{"compound": "Ga2TiO4Se", "space_group": "Pbcm", "method": "r2SCAN+U+rVV10", "volume [Å³/atom]": 13.4}
{"compound": "Sn2SiO4", "space_group": "P-4m2, no. 115", "method": "r2SCAN+rVV10", "volume [Å³/atom]": 18.0}
{"compound": "ZnFe3Nb2", "space_group": "P63/mmc, no. 194", "method": "r2SCAN+rVV10", "volume [Å³/atom]": 13.6}
{"compound": "V2GaInO6", "space_group": "Cm, no. 8", "method": "r2SCAN+U", "volume [Å³/atom]": 11.4}
{"compound": "Ti3Cr3Ge2Si", "space_group": "P-62m", "method": "r2SCAN", "volume [Å³/atom]": 14.6}
{"compound": "Zr3PtB3", "space_group": "P1", "method": "r2SCAN", "volume [Å³/atom]": 13.8}
{"compound": "CrRuTcO3F6", "space_group": "P3c1", "method": "r2SCAN+U", "volume [Å³/atom]": 12.0}
{"compound": "CuAg2P", "space_group": "P1", "method": "r2SCAN+rVV10", "volume [Å³/atom]": 16.0}
{"compound": "Hf3AlN5", "space_group": "C2/m, no. 12", "method": "r2SCAN", "volume [Å³/atom]": 12.4}
{"compound": "Co2GaB", "space_group": "Cmcm", "method": "r2SCAN", "volume [Å³/atom]": 10.1}
{"compound": "GeNbO4", "space_group": "C2/m, no. 12", "method": "r2SCAN", "volume [Å³/atom]": 10.5}
{"compound": "HfZrO4", "space_group": "P-4m2", "method": "HSE06", "volume [Å³/atom]": 11.1}
{"compound": "niobium dinitride", "space_group": "Cmce, no. 64", "method": "r2SCAN", "volume [Å³/atom]": 13.3}
{"compound": "nickel(IV) fluoride", "space_group": "C2/m, no. 12", "method": "r2SCAN+U+rVV10", "volume [Å³/atom]": 10.8}
{"compound": "molybdenum(VI) sulfide", "space_group": "P-1, no. 2", "method": "r2SCAN", "volume [Å³/atom]": 21.9}
{"compound": "WZrO5", "space_group": "P21/c, no. 14", "method": "r2SCAN+rVV10", "volume [Å³/atom]": 12.7}
{"compound": "potassium chlorate(V) phase II", "space_group": "R3m, no. 160", "method": "r2SCAN", "volume [Å³/atom]": 16.2, "expt.": "KClO3 (P21/m): volume = 17.05 Å³/atom (diffraction)"}
{"compound": "La2YRhO6", "space_group": "Pc", "method": "r2SCAN", "volume [Å³/atom]": 13.8}
{"compound": "α-PtNa2O3", "method": "r2SCAN", "volume [Å³/atom]": 11.2, "expt.": "volume = 11.23 Å³/atom (diffraction)"}
{"compound": "SbSe3", "space_group": "C2", "method": "r2SCAN+rVV10", "volume [Å³/atom]": 25.9}
{"compound": "C-type scandium sesquioxide", "method": "r2SCAN+U", "volume [Å³/atom]": 11.9, "expt.": "volume = 11.89 Å³/atom (296 K, diffraction)"}
{"compound": "Sn2ZnSiO5", "space_group": "P21/c, no. 14", "method": "r2SCAN+rVV10", "volume [Å³/atom]": 16.2}
{"compound": "Al2Ru3Mn3Y2B2", "space_group": "Cm, no. 8", "method": "r2SCAN", "volume [Å³/atom]": 15.3}
{"compound": "Fe2OCl4", "space_group": "Pnnm", "method": "r2SCAN+U+rVV10", "volume [Å³/atom]": 22.8}